First-principles data

Within PBE, the LaPdGa3(1 0 0) surface (I-4m2, No. 119) (6.3 Å film) is found to have a WF of 3.40 eV.
Within PBEsol, HfTiIr2Si4 (Pm, No. 6) (under +2% of biaxial strain in the (001) plane (on the ordered crystal's own axes)) is found to have a unit cell dimension a of 4.781 Å, a length of lattice vector b of 3.942 Å and a lattice constant c of 6.256 Å.
Within PET-OMat-S (machine-learned potential), the indium(III) antimonide(0 0 1) surface (Pa-3, No. 205) (11.9 Å film) is found to have a γ_surf of 0.28 J m⁻².
A neutral native Sn interstitial in Si4Sn3Ge (P-43m, No. 215) (32-atom cell) was studied in PBEsol, where its mean density of states in a window of roughly ±0.4 eV centred on EF equals 0.294 states/eV per atom.
Within LDA, a two-dimensional crystal of V2CO2 (I-4m2, No. 119) (3 layers) is found to have a net magnetic moment μ of 0.11 Bohr magnetons per atom.
the Ga13C2(11-20) surface (R-3m, No. 166) (7.6 Å film) was studied in PBE+D3(BJ), where its calculated VBM–CBM gap equals 0.00 eV.
Within PET-OMAD-S+D3(BJ) (machine-learned potential), Na replacing K (8-fold site) in K3TaO8 (I-42m, No. 121) (1 in 6) is found to have a substitutional energy of 0.64 eV.
Fe2GeSi (P2_1, No. 4) was studied in LDA, where its net magnetic moment μ equals 0.50 Bohr magnetons per atom. In the lab, FeSi0.5Ge0.5 (alloy, cubic FeSi type, P213) shows a saturation moment per atom of 0.1 μB (polycrystal, 5 K, spontaneous moment, SQUID magnetometry).
Within PBE, K2AgVS4 (Fddd, No. 70) is found to have a mean atomic volume of 27.3 Å³/atom. As measured, it has a volume of 26.18 Å³/atom (diffraction).
Mn2Fe2Ni7Pt5 (I-42m, No. 121) was studied in PET-OMat-S (machine-learned potential), where its B0 equals 169 GPa.
Au replacing Fe in BaFe2Al9 (P6/mmm, No. 191) (16.7% Au) was studied in r2SCAN, where its mean density of states in a window of roughly ±0.4 eV centred on EF equals 0.409 states/eV per atom.
YAgO2 (P6_3/mmc, No. 194) was studied in PBEsol0, where its calculated largest gap near EF equals 4.707 eV and its calculated E_gap (HOMO-LUMO) equals 4.707 eV.